Computed values

As2Ca2CuPd (P-6m2), no spin by r2SCAN → atomic volume 21 A^3/atom
BaDy2NiO5 (Immm) by PBE → density 8.00 g/cm³, decomposition energy (negative if stable) 85 meV/atom
Cu3O4P (Pmn21) by HSE06 → calculated direct gap Eg^dir 1.90 eV
CaMn3B8O16 (P1) by r²SCAN+U → enthalpy of formation -2.6 eV atom⁻¹
LaMn4N8Th3 (P4/mmm) by r2SCAN → enthalpy of formation -1.4 eV atom⁻¹
Cs2AgLaCl6 (Fm-3m) by r2SCAN → density 3.64 g/cm³, decomposition energy (negative if stable) 18 meV/atom, cohesive energy 3.77 eV atom⁻¹
Br5MnTl3 (P63/mcm) by r²SCAN+U+rVV10 → magnetic moment per atom 0.0 Bohr magnetons per atom
BH4K (P4/nmm) by PBE → calculated direct gap Eg^dir 5.61 eV
AgCsF4 (I4/mcm) by HSE06 → calculated band gap Eg 4.1 eV
Br2I2Si5Te8 (P1) by r²SCAN+D4 → density 4.17 g/cm³
CsSr2ReO6 (C2/m) by r2SCAN → magnetic moment per atom 0.0 Bohr magnetons per atom
NPU2 (P63/mmc) by r²SCAN+rVV10 → max. atomic moment 1.84 μB, μ0M 0.00 T, absolute spin polarisation at the Fermi level 0.0 %, E(lowest non-FM order) − E(FM) -44 meV per magnetic atom
F6InSc (I4/m) by r²SCAN0 → enthalpy of formation -3.7 eV atom⁻¹
HNi9 (I4/mmm), transition: Curie by PBE linear response → paramagnetic Curie temperature θp from linear-response theory 524 K, spin-wave bandwidth (linear response) 702 meV
hexagonal AlCsF4 (P-62m) by PBE → magnetic moment per atom 0.0 Bohr magnetons per atom
IrO4Ru (I41md) by r2SCAN → max. atomic moment 0.68 μB, μ0M 0.00 T, absolute spin polarisation at the Fermi level 0.0 %, E(lowest non-FM order) − E(FM) -35 meV per magnetic atom
Ca2Er2Mg3 (I4/mmm) by PBE → incompressibility 31 GPa
N2Na2Zr (P-3m1) by vdW-DF-cx → enthalpy of formation -0.8 eV atom⁻¹
RbNiCl3 (P63/mmc) by r²SCAN+U+rVV10 fit to orders → θCW (fit to energies of magnetic configurations) -31 K; vs observed: Curie-Weiss temperature -100 K (polycrystal, magnetic susceptibility)
Co2Cu3O8Sc (R-3m) by r2SCAN → magnetic moment per atom 0.0 Bohr magnetons per atom
Br6LuNa3 (P-31c) by PBE → density 3.72 g/cm³, decomposition energy (negative if stable) -2 meV/atom, cohesive energy 3.26 eV atom⁻¹
FeGeNi (P-62m) by r2SCAN → max. atomic moment 2.79 μB, μ0M 0.00 T, absolute spin polarisation at the Fermi level 0.0 %, E(lowest non-FM order) − E(FM) -41 meV per magnetic atom
AuCdCs (Imm2) by r²SCANh → density 7.41 g/cm³
Ru5Ta3V2 (P2/m) by PBE → density 12.59 g/cm³, decomposition energy (negative if stable) 12 meV/atom, cohesive energy 7.17 eV atom⁻¹, total density of states (TDOS) at EF 0.82 per eV per atom
CSb3Sc2Zr3 (P63/mcm) by r2SCAN → max. atomic moment 0.21 μB, μ0M 0.03 T, absolute spin polarisation at the Fermi level 3 %, E(lowest non-FM order) − E(FM) 1.8 meV per magnetic atom
H5LiO6Te (P1) by r²SCAN+rVV10 → atomic volume 9 A^3/atom
Al3CeNi2 (P6/mmm) by PBE → enthalpy of formation -0.6 eV atom⁻¹
O7Rb2Tl4 (P-31m) by r2SCAN → density 8.15 g/cm³, decomposition energy (negative if stable) 20 meV/atom, cohesive energy 3.24 eV atom⁻¹
La2AuI2 (R-3m) by r²SCAN+rVV10 → calculated band gap Eg 0.0 eV
O4TeY2Zr (P4/mmm) by r2SCAN → magnetic moment per atom 0.0 Bohr magnetons per atom
D023 MnPd3 by r2SCAN → max. atomic moment 4.20 μB, μ0M 0.00 T, absolute spin polarisation at the Fermi level 0.0 %, E(lowest non-FM order) − E(FM) -35 meV per magnetic atom; vs observed: ordered moment 4 μB (powder, for Mn, neutron diffraction)
Al2CoY (Cmcm) by r2SCAN → enthalpy of formation -0.5 eV atom⁻¹